First-principles data

AlIn3P2Sb2 (Amm2) by DFT-PBE => elastic Debye temperature θD 247.7 K
InGaAlP3 (Cm) by MACE-MPA-0 (machine-learned potential) => elastic Debye temperature θD 384.1 K
IrPtAgAl (P4mm) by DFT-PBE => elastic Debye temperature θD 265.4 K
loellingite FeAs2, fixed RuAs2 cell by DFT-PBEsol => elastic Debye temperature θD 463.1 K [experimental value: unstrained FeAs2 (Pnnm): Debye temperature 510 K (single crystal, calorimetric, specific heat)]